DFT results

According to PET-OMAD-S+D3(BJ) (machine-learned potential), AuPS2 (No. 6) has an atomic volume of 19.7 Å^3/atom.
According to vdW-DF2, RbRuF6 (R-3m) has an atomic volume of 16.9 Å^3/atom.
According to PBEsol, GaCo2Ti (No. 225) (biaxially strained by +4.5% in the (001) plane) has an atomic volume of 12.4 Å^3/atom. Measurements on unstrained GaCo2Ti (Fm-3m) find a volume of 12.50 Å³/atom (diffraction).
According to LDA, CuAl (No. 191) (+1.2% [1-100] uniaxial strain) has an atomic volume of 14.5 Å^3/atom. In the lab, unstrained CuAl (C2/m) shows a volume of 14.03 Å³/atom (diffraction).
According to r²SCAN, Pb5SSe2Te2 (R3m) has an atomic volume of 30.9 Å^3/atom.
At the M06-SX level, PtAgNaH6 (No. 149) shows an atomic volume of 11.5 Å^3/atom.
According to r2SCAN+rVV10, D03 Fe3Ge (-2.4% [111] uniaxial strain) has an atomic volume of 11.6 Å^3/atom. Experiment gives unstrained Fe3Ge (P63/mmc) a volume of 12.21 Å³/atom (diffraction).
According to GFN1-xTB (tight binding), Zr2S (P63/mmc) has an atomic volume of 24.8 Å^3/atom.